Calculated properties

compound & space group & system & functional & remark & calculated minimum direct energy gap [eV] & observed \\
\hline
KAlSTe & Pmm2 & at 4.5 GPa & r²SCAN & - & 0.832 & - \\
BaAuTeF & P4/nmm & - & PW91 & - & 0.656 & - \\
ordered Ge₀.₅Si₂.₅N₄ & Pm & - & GGA-PBE & - & 4.075 & - \\
wurtzite GaP & P63mc & - & HSE03 & - & 1.902 & GaP (wurtzite, P63mc): band gap = 2.13 eV (nanostructure, 4 K) \\
GaInCu₂O₄ & P3̄m1 & on the lattice of Cu2InAlO4 & GGA-PBEsol & - & 1.205 & - \\
ZnSnPSb & I212121 & on the lattice of ZnSnPAs & r²SCAN & - & 0.372 & - \\
Co₃LaB₄O₁₂ & R32 & - & LAK & - & 2.048 & - \\
2H β-GaSe & - & -2.25% biaxial strain in the (0001) plane & r2SCAN0 & - & 3.273 & unstrained GaSe (P63/mmc): smallest direct gap = 1.97 eV (powder, diffuse reflectance) \\
In₂Al₃P₃Sb₂ & Cm & - & HSE06@PBE & - & 1.654 & - \\
2H-Si₀.₅Ge₀.₅ & - & - & LDA (VWN) & - & 0.360 & - \\
ordered Sn₀.₇₅Si₀.₂₅Se₂ & P3̄m1 & - & HSE06@PBE & - & 1.328 & - \\
epsilon-FeSi & - & - & HSE & doubtful: the step to a band edge, which was taken from another method's bands, may not hold here & 1.457 & smallest direct gap = 0.07 eV (cubic FeSi (B20), single crystal, 7 K, spectroscopic ellipsometry) \\
TiZrBa₂O₆ & Fm3̄m & at 5 GPa & r²SCAN & - & 2.896 & - \\
AlP & P6₃mc & on the lattice of AlAs & GW (G0W0 from PBE) & - & 2.832 & unstrained AlP (F-43m): smallest direct gap = 3.62 eV \\
MgSn₅O₆ & P4mm & +0.75% biaxial strain in the (001) plane & HSE06@PBE & - & 2.026 & - \\
H2TeO4 & P212121 & on the lattice of H2SeO4 & r2SCAN+rVV10 & - & 2.311 & - \\
GaCuAsCl & I2₁2₁2₁ & - & HSE & doubtful: the step to a band edge, which was taken from another method's bands, may not hold here & 1.375 & - \\
tetragonal TiPbO₃ & P4mm & -2.25% uniaxial strain along [001] & GGA-PBE & - & 2.930 & - \\
cuprite (Cu₂O) & - & -1.5% biaxial strain in the (001) plane & r²SCAN & - & 0.792 & unstrained Cu2O (Pn-3m): band gap = 2.17 eV \\
rocksalt PbTe & - & - & GW (G0W0 from PBE) & - & 1.067 & smallest direct gap = 0.32 eV (rocksalt, 300 K, direct) \\
Ni₄Lu₃YSb₄ & P4̄3m & at 6 GPa & HSE03 & - & 0.285 & - \\
GaInO₃ & I4/mcm & at 12 GPa & PBE0@PBE & doubtful: the pseudopotential, basis or grid may have caused an error & 2.572 & GaInO3 (β-Ga2O3 type, C2/m) at ambient pressure: band gap = 3.3 eV (approximate) \\
alpha-cristobalite SiO2 & P43212 & - & PBE0@PBE & - & 8.028 & SiO2 (P42/mnm): optical gap = 8.75 eV (single crystal, 290 K, optical absorption threshold) \\
Ta2O5 & Cm & +4.5% shear strain between [100] and [010] & HSE & - & 4.632 & unstrained Ta2O5 (Amm2): band gap = 4.0 eV (powder, diffuse reflectance) \\